{"formula": "Ir5Sn7", "sg": "I4mm", "xc": "r2SCAN", "E_form [eV per atom]": -0.3}
{"formula": "AgVSiO5", "sg": "Imm2", "xc": "r2SCAN+U", "ρ [g/cm³]": 4.16, "energy relative to the most stable decomposition products [meV atom⁻¹]": 91}
{"formula": "Ca2H2O", "sg": "P-3m1", "xc": "r2SCAN+rVV10", "average volume per atom [Å³/atom]": 13}
{"formula": "NaLaRuH6", "sg": "F-43m", "case": "pair: La Na", "xc": "PET-MAD, in a cluster expansion on structures that the potential relaxed and DFT didn't", "disordering temperature from a cluster expansion fitted to a machine-learning potential [K]": 2803, "complete disordering temperature (MLIP-based cluster expansion) [K]": 2875, "proportion of antisites at 1000 K predicted by a cluster expansion of machine learning interatomic potential energies [%]": 0.0, "chemical ordering energy from a cluster expansion fitted to a machine-learning potential [meV atom⁻¹]": 49}
{"formula": "Cs4HfS4", "sg": "P-421c", "xc": "PBE", "calculated minimum direct energy gap [eV]": 2.93}
{"formula": "NaLaTi2O6", "sg": "R32", "xc": "r2SCAN", "ρ [g/cm³]": 5.10, "cohesive energy of the solid [eV per atom]": 6.45}
{"formula": "BaAuSnGe2", "sg": "I4mm", "xc": "r2SCAN", "total magnetic moment per atom [Bohr magnetons per atom]": 0.0}
{"formula": "Cs3InSn4", "sg": "Cmcm", "xc": "r2SCAN", "calculated minimum direct energy gap [eV]": 1.00}
{"formula": "Sr2ScSbO6", "sg": "R-3", "xc": "r2SCAN", "calculated band gap Eg [eV]": 4.6}
{"formula": "MgV3O6", "sg": "P-1", "xc": "r2SCAN+D3", "average volume per atom [Å³/atom]": 10}
{"formula": "BiTaO4", "sg": "P21212", "xc": "HSE06", "calculated minimum direct energy gap [eV]": 3.17, "ρ [g/cm³]": 9.21, "energy relative to the most stable decomposition products [meV atom⁻¹]": 156, "experiment": "BiTaO4 (P-1): band gap = 2.77 eV (powder, UV-visible diffuse reflectance); BiTaO4 (phase not stated): density = 9.149 g/cm³ (from XRD lattice parameters)"}
{"formula": "Ba2Zr3O8", "sg": "C2/m", "xc": "r2SCAN", "average volume per atom [Å³/atom]": 17}
{"formula": "ReCl4", "sg": "Cmmm", "xc": "r2SCAN+rVV10", "total magnetic moment per atom [Bohr magnetons per atom]": 0.0}
{"formula": "SrHgCdF6", "sg": "P-6", "xc": "the RPA on the volume (on PBEsol's orbitals)", "RPA atomic volume [Å³/atom]": 12.92}
{"formula": "EuPdBi", "sg": "P63mc", "xc": "r2SCAN", "total magnetic moment per atom [Bohr magnetons per atom]": 0.0}
{"formula": "Th2UO6", "sg": "Immm", "xc": "r2SCAN", "ρ [g/cm³]": 10.28, "energy relative to the most stable decomposition products [meV atom⁻¹]": 10, "cohesive energy of the solid [eV per atom]": 7.83}
{"formula": "BaSiF6", "sg": "R-3m", "case": "gap: G0W0", "xc": "the Bethe-Salpeter equation (on r2SCAN's bands)", "lowest singlet exciton binding energy from the Bethe–Salpeter equation [eV]": 1.633, "energy offset ΔE of the lowest optically bright exciton from the lowest singlet state [meV]": 582, "total oscillator strength per unit volume of the lowest-energy bright exciton [per nm³]": 5.25, "oscillator strength of the first bright exciton along its strongest polarization direction [per nm³]": 7.9, "exciton singlet–triplet splitting [meV]": 294.5}
{"formula": "FeP2O4F4", "sg": "C2", "xc": "r2SCAN+U", "E_form [eV per atom]": -2.5}
{"formula": "Rb4Mn3Br12", "sg": "C2/m", "xc": "r2SCAN+U+rVV10", "E_form [eV per atom]": -1.5}
{"formula": "LiCoBO3", "sg": "Cc", "xc": "r2SCAN", "total magnetic moment per atom [Bohr magnetons per atom]": 0.0}
{"formula": "LiB4F13", "sg": "P1", "xc": "r2SCAN", "energy relative to the most stable decomposition products [meV atom⁻¹]": 13}
{"formula": "HT-clinoenstatite MgSiO3", "xc": "PBE", "total magnetic moment per atom [Bohr magnetons per atom]": 0.0}
{"formula": "Rh8B", "sg": "Cmcm", "xc": "r2SCAN", "average volume per atom [Å³/atom]": 13}
{"formula": "Al(HF2)F2", "sg": "R3", "xc": "r2SCAN", "total magnetic moment per atom [Bohr magnetons per atom]": 0.0}
{"formula": "ZrCo2Be", "sg": "R-3m", "case": "non-spin-polarized", "xc": "PBE", "E_form [eV per atom]": -0.2}
{"formula": "KBaP", "sg": "F-43m", "xc": "HSE06", "calculated minimum direct energy gap [eV]": 2.00}
{"formula": "LaAlF6", "sg": "R-3m", "xc": "r2SCAN", "rigidity modulus [GPa]": 46, "tensile modulus [GPa]": 123}
{"formula": "Mg5ZnBi3Sb", "sg": "P3m1", "xc": "HSE06+D3", "calculated band gap Eg [eV]": 0.1}
{"formula": "Ca2HfO4", "sg": "Pbam", "xc": "r2SCAN", "total magnetic moment per atom [Bohr magnetons per atom]": 0.0}
{"formula": "GdLuSc2Al4", "sg": "P4/mmm", "xc": "r2SCAN", "ρ [g/cm³]": 5.28, "energy relative to the most stable decomposition products [meV atom⁻¹]": 30, "cohesive energy of the solid [eV per atom]": 4.28, "DOS at EF [per eV per atom]": 0.38}
{"formula": "KBaAu3Sb2", "sg": "R-3m", "case": "non-spin-polarized", "xc": "r2SCAN+rVV10", "average volume per atom [Å³/atom]": 31}
{"formula": "NiCrVO6", "sg": "Cm", "xc": "r2SCAN+U", "highest magnetic moment on any atom [μB]": 1.66, "net magnetization [T]": 0.00, "magnetic energy difference ΔE = E_other − EFM (lowest-energy other order) [meV per magnetic atom]": -55}